Simulation summary

With EAM (force field), we obtain for CoPtNi (space group P3m1) (+1.5% [112̄0] uniaxial strain) a volume per atom of 12.3 Å3/atom. With SevenNet-l3i5 (machine-learned potential), we obtain for Co₃Te₄ (space group Fd3̄m) (+3% equibiaxial strain in (001)) a strain energy Es of 16.86 meV atom⁻¹ and a ⟨σ∥⟩ (tension positive) of 4.281 GPa. With GGA-PBE, we obtain for greenockite (cadmium(II) sulfide) (+3% equibiaxial strain in (0001)) a unit cell dimension a of 4.326 Å, a c-axis length of 6.651 Å, a ρ of 4.452 g/cm3, an average nearest-neighbour interatomic distance of 2.585 Å, a shortest Cd–neighbor distance in the first coordination shell of 2.585 Å and a distance from Cd to its farthest first-shell neighbor of 2.605 Å. Measurements on unstrained CdS (P63mc) find a = 4.136, c = 6.714 Å and a density of 4.82 g/cm³ (300 K). With r2SCAN meta-GGA, we obtain for Ti₃Mo₂Cu₅ (space group P3m1) (under 15 GPa) a relative volume variation of -8.047 %. With r2SCAN meta-GGA, we obtain for Ta₂NbMoP₄ (space group Pmm2) a density of electronic states g(E) within roughly 0.2 eV on either side of the Fermi level of 0.306 states/eV per atom. With GGA-PBEsol, we obtain for La₂AsO₂ (space group I4/mmm) (remark: doubtful) a density of electronic states g(E) within roughly 0.2 eV on either side of the Fermi level of 0.228 states/eV per atom. Calculations on SnGeSeTe (space group Pmn2₁) with rev-vdW-DF2 yield a theoretical VBM–CBM gap of 0.27 eV. Calculations on TiWO₅ (space group Pmc2₁) (strained +1.5% in shear between [001] and [010]) with GGA-PBEsol (remark: doubtful: the cell may not be fully relaxed) yield a conduction-band effective mass of 0.99 mₑ. With GGA-PBE, we obtain for NiPtCu (space group P3m1) a density of electronic states g(E) within roughly 0.2 eV on either side of the Fermi level of 1.231 states/eV per atom, an average Fermi velocity of 3.033 10⁵ m/s, a spin polarization near the Fermi level of -65.53 % and a largest atomic spin magnetic moment of 0.565 Bohr magnetons. Calculations on NaMoS3 (space group Pm-3m) (at 3 GPa) with GGA-PBE yield a volume per atom of 20.6 Å3/atom. With GGA-PBEsol, we obtain for TiVGe₂Si₂ (space group C2) (using the TiTaGe₂Si₂ cell parameters) a density of electronic states g(E) within roughly 0.2 eV on either side of the Fermi level of 0.393 states/eV per atom. With DFT-LDA, we obtain for CdZnGeO4 (space group Imma) (on the lattice of CdZnSiO4) a theoretical min. direct gap of 0.767 eV. Calculations on LiScCoH₅ (space group P4/nmm) (+3% equibiaxial strain in (001)) with WC (remark: doubtful: the gap is so narrow that the bands may be crossed or inverted) yield a theoretical VBM–CBM gap of 0.07 eV. Calculations on CuAu-ordered GaAlN₂ with GW (G0W0@PBE) yield a theoretical VBM–CBM gap of 4.30 eV. Calculations on Li₆CoSn₂ (space group P6̄2m) with GGA-PBEsol yield a formation enthalpy of -0.06 eV per atom. With DFT-LDA, we obtain for Zr₄S₅SeTe₂ (space group P3m1) (under 2 GPa) a theoretical VBM–CBM gap of 0.00 eV. With DFT-LDA, we obtain for LaB6 (space group Pm-3m) a formation enthalpy of -0.54 eV per atom. As measured, it has a formation enthalpy of -400 kJ/mol, or -0.592 eV/atom (cubic hexaboride). Calculations on GaAlNAs (space group Pmm2) ([100] axis strained by +1.5%, remaining dimensions unchanged) with DFT-LDA yield an average Fermi velocity of 3.774 10⁵ m/s, a strain energy Es of 1.640 meV atom⁻¹ and an axial stress under uniaxial loading (tensile positive) of 2.241 GPa. With r2SCAN meta-GGA, we obtain for germanium carbide (GeC) (space group P3m1) ((0001) plane strained biaxially by -4.5%, remaining dimensions unchanged) (remark: without LO-TO splitting) an ω_max(Γ) of 853 cm⁻¹. With GLLB-SC, we obtain for InAl2P3 (space group Cmc21) an orientationally averaged effective hole mass (harmonic average) of 0.420 mₑ. With PBE+U, we obtain for tetragonal BFO (remark: not the ground state) a net spin moment of 1.00 μ_B/atom. Experiment gives BiFeO3 (perovskite) a saturation moment per atom of 0.01 μB (in a saturating field, 5 K, weak ferromagnetism of canted antiferromagnet, epitaxial film, SQUID magnetometry). Calculations on ZnSnO₂ (space group P4mm) with GW (G0W0@PBE) yield a theoretical min. direct gap of 2.541 eV. With AM05, we obtain for TaNbP₄ (space group Cm) ([100] axis strained by +3.6%, remaining dimensions unchanged) a strain energy Es of 23.34 meV atom⁻¹ and an axial stress under uniaxial loading (tensile positive) of 12.87 GPa. With LAK, we obtain for layered LiMoO₂ (space group R3̄m) a density of electronic states g(E) within roughly 0.2 eV on either side of the Fermi level of 0.247 states/eV per atom and an average Fermi velocity of 6.731 10⁵ m/s. Calculations on marcasite-type cobalt diarsenide with GGA-PBE yield a volume per atom of 15.7 Å3/atom. When CoAs2 (P21/c) is measured, the volume is 15.42 Å³/atom (diffraction). With GGA-PBEsol, we obtain for PtNi₃GeSi₃ (space group Pm) a unit cell dimension a of 5.277 Å, a lattice parameter b of 3.434 Å, a c-axis length of 5.712 Å, a ρ of 8.473 g/cm3, an average nearest-neighbour interatomic distance of 2.317 Å and a cell angle beta (conventional cell) of 90.11 °. Calculations on MnFePd (space group Fmm2) with RPBE yield a density of electronic states g(E) within roughly 0.4 eV on either side of the Fermi level of 1.281 states/eV per atom and a largest atomic spin magnetic moment of 2.852 Bohr magnetons. Calculations on an atomically thin sheet of HfZr₂Se₆ with BLYP yield a theoretical VBM–CBM gap of 0.40 eV. With GGA-PBEsol, we obtain for PbRuO3 (space group Pm-3m) a volume per atom of 12.1 Å3/atom. Calculations on YAlN₂ (space group Pm) (using the ScAlN₂ cell parameters) with GGA-PBE yield a theoretical min. direct gap of 0.227 eV. Calculations on NbMo₂HfS₈ (space group P6̄m2) with PBE+D3(BJ) yield a volume per atom of 18.6 Å3/atom. Calculations on Sn₂Pb₃Ge₅ (space group R3m) with PET-OMAD-S (machine-learned potential) yield a compression modulus of 44 GPa.